Computed values

We ran DFT (LDA) on wurtzite InP and found that its GH is 33.42 GPa, its VRH Young's modulus is 86.66 GPa, its C11 is 119.4 GPa, its C12 is 52.28 GPa and its C13 is 39.34 GPa. In the lab, InP (F-43m) shows a Young's modulus of 89 GPa. In the lab, InP (zincblende, F-43m) shows a shear modulus of 36.5 GPa (isotropic polycrystal average).

We ran GFN1-xTB (tight binding) on trigonal C7Sn (P3m1) (remark: doubtful: the cell is unstable against strain in DFT) and found that its GH is 162.2 GPa, its VRH Young's modulus is 422.3 GPa, its C11 is 848.9 GPa, its C12 is 219.3 GPa, its C13 is 88.11 GPa and its C33 is 733.6 GPa.

We ran MACE-MPA-0+D3(BJ) (machine-learned potential) on Li2HgSiTe4 (I-42m) and found that its GH is 9.38 GPa, its VRH Young's modulus is 25.49 GPa, its C11 is 38.82 GPa, its C12 is 26.69 GPa, its C13 is 25.62 GPa and its C33 is 36.92 GPa.

When hexagonal Co2PBi (P-6m2) is calculated with PET-OMat-S (machine-learned potential), the GH is 13.08 GPa, the VRH Young's modulus is 37.69 GPa, the C11 is 167.4 GPa, the C12 is 101.1 GPa, the C13 is 88.62 GPa and the C33 is 107.4 GPa.

We ran DFT-PBEsol on tetragonal ordered InP0.5Sb0.5 (P-4m2) (remark: doubtful) and found that its GH is 21.90 GPa, its VRH Young's modulus is 57.70 GPa, its C11 is 81.67 GPa, its C12 is 35.25 GPa, its C13 is 41.30 GPa and its C33 is 75.52 GPa.

We ran DFT-PBE on hexagonal diamond Si and found that its GH is 64.19 GPa, its VRH Young's modulus is 154.9 GPa, its C11 is 183.9 GPa, its C12 is 46.37 GPa and its C13 is 30.78 GPa. Measurements on Si (Fd-3m) find a shear modulus of 67 GPa (polycrystal, 298 K) and a Young's modulus of 161 GPa (polycrystal).

When tetragonal ZrSnC2 (P-4m2) is calculated with MACE-MPA-0 (machine-learned potential), the GH is 23.72 GPa, the VRH Young's modulus is 65.99 GPa, the C11 is 175.1 GPa, the C12 is 53.72 GPa, the C13 is 92.23 GPa and the C33 is 101.3 GPa.

When tetragonal HgCuSTe (P-4m2) is calculated with MACE-MPA-0 (machine-learned potential), the GH is 8.03 GPa, the VRH Young's modulus is 22.79 GPa, the C11 is 65.00 GPa, the C12 is 30.26 GPa, the C13 is 43.03 GPa and the C33 is 58.95 GPa.

We ran MACE-MPA-0 (machine-learned potential) on orthorhombic Sr2ZrTiO6 (Amm2) and found that its GH is 46.65 GPa, its VRH Young's modulus is 124.2 GPa, its Poisson's ratio (Voigt–Reuss–Hill average) is 0.332, its polycrystalline P-wave velocity is 6.126 km/s, its polycrystalline shear wave velocity is 3.076 km/s and its Debye temperature ΘD from the average sound velocity is 428.0 K.

We ran PET-OMat-S (machine-learned potential) on hexagonal Co6IrNi (P-6m2) and found that its GH is 95.86 GPa, its VRH Young's modulus is 243.6 GPa, its C11 is 312.6 GPa, its C12 is 120.2 GPa, its C13 is 95.60 GPa and its C33 is 343.7 GPa.

We ran PET-MAD-S 1.6 (machine-learned potential) on In3Al3AsSb5 (P3m1) and found that its GH is 24.17 GPa, its VRH Young's modulus is 62.20 GPa, its C11 is 83.13 GPa, its C12 is 31.82 GPa, its C13 is 27.96 GPa and its C33 is 96.28 GPa.

We ran PET-OMat-S (machine-learned potential) on Co4TiAl3 (Im-3m) and found that its GH is 70.08 GPa, its VRH Young's modulus is 185.1 GPa, its C11 is 217.3 GPa, its C12 is 148.8 GPa and its C44 is 112.7 GPa.

When rhombohedral SrScFeMnO6 (R3) is calculated with PET-OMat-S (machine-learned potential), the GH is 75.94 GPa, the VRH Young's modulus is 193.6 GPa, the C11 is 268.6 GPa, the C12 is 111.7 GPa, the C13 is 81.89 GPa and the C33 is 215.8 GPa.

When rhombohedral TiNbCAl (R3m) is calculated with PET-MAD-S 1.6 (machine-learned potential), the GH is 100.8 GPa, the VRH Young's modulus is 248.2 GPa, the C11 is 311.5 GPa, the C12 is 65.77 GPa, the C13 is 95.36 GPa and the C33 is 246.9 GPa.

We ran SevenNet-0 (machine-learned potential) on HgZn3S2Se2 (P3m1) and found that its GH is 20.01 GPa, its VRH Young's modulus is 53.58 GPa, its C11 is 82.62 GPa, its C12 is 45.52 GPa, its C13 is 35.87 GPa and its C33 is 100.2 GPa.

We ran SevenNet-l3i5 (machine-learned potential) on rhombohedral ordered InSb0.8As0.2 (R3m) and found that its GH is 13.10 GPa, its VRH Young's modulus is 35.35 GPa, its C11 is 58.03 GPa, its C12 is 30.81 GPa, its C13 is 28.12 GPa and its C33 is 61.43 GPa.

When cubic RbF (Fm-3m) is calculated with SCAN, the GH is 14.66 GPa, the VRH Young's modulus is 38.16 GPa, the C11 is 69.54 GPa, the C12 is 13.36 GPa and the C44 is 9.18 GPa. In experiments on RbF (Fm-3m), the shear modulus is 12.7 GPa (single crystal, Voigt-Reuss-Hill average of single-crystal constants), the Young's modulus is 33.35 GPa (NaCl structure, polycrystal, 298 K, Voigt-Reuss-Hill average of single-crystal constants, from single-crystal elastic constants), the C11 is 55.3 GPa (295 K), the C12 is 12.5 GPa (rock salt, single crystal) and the C44 is 9.25 GPa (NaCl structure, single crystal, 298 K, adiabatic, ultrasonic).

We ran PET-OMat-S (machine-learned potential) on hexagonal TaMoN2 (P-6m2) and found that its GH is 183.1 GPa, its VRH Young's modulus is 468.3 GPa, its C11 is 597.7 GPa, its C12 is 212.5 GPa, its C13 is 221.8 GPa and its C33 is 675.5 GPa.

We ran MACE-MPA-0 (machine-learned potential) on rhombohedral Cd2In3GaO8 (R-3m) and found that its GH is 46.41 GPa, its VRH Young's modulus is 124.5 GPa, its C11 is 210.0 GPa, its C12 is 105.3 GPa, its C13 is 86.22 GPa and its C33 is 207.0 GPa.

When rutile-type MnF2 is calculated with DFT-PBEsol, the GH is 26.58 GPa, the VRH Young's modulus is 73.02 GPa, the largest local magnetic moment (spin contribution) is 4.416 μ_B, the Poisson's ratio (Voigt–Reuss–Hill average) is 0.374 and the polycrystalline P-wave velocity is 5.783 km/s. When it is measured, the shear modulus is 31.65 GPa (rutile, 300 K, Hill average of single-crystal constants, pulse ultrasonic), the ordered moment is 5 μB (rutile, for Mn), the Poisson's ratio is 0.341 (rutile, 300 K, Hill average of single-crystal constants, pulse ultrasonic) and the longitudinal speed of sound is 5.777 km/s (rutile, 298 K, isotropic Hill average from single-crystal elastic constants, ultrasonic pulse).

When orthorhombic PdCoSi2 (Pmn21) is calculated with MACE-MPA-0 (machine-learned potential), the GH is 70.56 GPa, the VRH Young's modulus is 186.3 GPa, the Poisson's ratio (Voigt–Reuss–Hill average) is 0.320, the polycrystalline P-wave velocity is 6.186 km/s, the polycrystalline shear wave velocity is 3.184 km/s and the Debye temperature ΘD from the average sound velocity is 449.0 K.

When orthorhombic TiWAl2Ni2 (Imm2) is calculated with EAM (force field), the GH is 46.11 GPa and the VRH Young's modulus is 124.2 GPa.

We ran PBEsol+D3 on luzonite Al0.25Ga0.75As and found that its GH is 41.74 GPa, its VRH Young's modulus is 105.2 GPa, its C11 is 110.7 GPa, its C12 is 54.10 GPa and its C44 is 54.17 GPa.

We ran DFT-PBE on RbI (P63/mmc) (at 1 GPa, started as P63/mmc) and found that its GH is 4.99 GPa, its VRH Young's modulus is 13.39 GPa, its C11 is 17.00 GPa, its C12 is 12.11 GPa and its C13 is 11.22 GPa. When RbI (Fm-3m) at ambient pressure is measured, the shear modulus is 5 GPa. When RbI (NaCl structure, Fm-3m) at ambient pressure is measured, the Young's modulus is 13.04 GPa (polycrystal, 298 K, Voigt-Reuss-Hill average of single-crystal constants, from single-crystal elastic constants).

We ran SevenNet-l3i5 (machine-learned potential) on tetragonal Cu6SbSn (P4/mmm) and found that its GH is 19.03 GPa, its VRH Young's modulus is 54.14 GPa, its C11 is 154.2 GPa, its C12 is 97.62 GPa, its C13 is 97.33 GPa and its C33 is 155.6 GPa.

When monoclinic Li6SiMoO8 (Pm) is calculated with PET-OMAD-S (machine-learned potential), the GH is 36.28 GPa, the VRH Young's modulus is 91.41 GPa, the Poisson's ratio (Voigt–Reuss–Hill average) is 0.260, the polycrystalline P-wave velocity is 6.207 km/s, the polycrystalline shear wave velocity is 3.536 km/s and the Debye temperature ΘD from the average sound velocity is 534.3 K.

We ran PET-MAD-S 1.6 (machine-learned potential) on NaLiGa2Te4 (P-42c) and found that its GH is 10.12 GPa, its VRH Young's modulus is 27.15 GPa, its highest Γ-point phonon frequency of the simulation cell is 306.7 cm^-1, its ΔE vs. I-4 order is 16.92 meV per atom, its Poisson's ratio (Voigt–Reuss–Hill average) is 0.342 and its polycrystalline P-wave velocity is 3.087 km/s.

We ran PBE+D3(BJ) on Cs2TlGaF6 (Fm-3m) and found that its GH is 13.57 GPa, its VRH Young's modulus is 36.26 GPa, its C11 is 67.71 GPa, its C12 is 21.42 GPa and its C44 is 9.35 GPa.

When orthorhombic CoAgSi2 (Pmc21) is calculated with MACE-MPA-0 (machine-learned potential) (remark: doubtful: it relaxed to a cell whose proportions differ from the given one's by over 8%), the GH is 42.00 GPa and the VRH Young's modulus is 112.7 GPa.

We ran PET-OMat-S (machine-learned potential) on Cu (Fm-3m) and found that its GH is 48.91 GPa, its VRH Young's modulus is 131.9 GPa, its C11 is 177.8 GPa, its C12 is 128.9 GPa and its C44 is 77.50 GPa. In experiments on it, the shear modulus is 46 GPa (99.90% pure), the Young's modulus is 120 GPa (293 K, soft), the C11 is 168.4 GPa (cubic, single crystal, 298 K), the C12 is 121 GPa (single crystal, 300 K) and the C44 is 75.4 GPa (at room temperature, by averaging published measurements, on single crystals).

We ran MACE-MPA-0 (machine-learned potential) on cubic NdSe (Fm-3m) (on the lattice of NdTe) and found that its GH is 15.80 GPa, its VRH Young's modulus is 39.93 GPa, its C11 is 67.38 GPa, its C12 is 8.53 GPa, its C44 is 10.14 GPa and its Poisson's ratio (Voigt–Reuss–Hill average) is 0.264.

We ran PET-OMat-S (machine-learned potential) on rhombohedral Zr3Si3N8 (R3) and found that its GH is 73.13 GPa, its VRH Young's modulus is 188.3 GPa, its C11 is 212.1 GPa, its C12 is 87.69 GPa, its C13 is 104.5 GPa and its C33 is 352.0 GPa.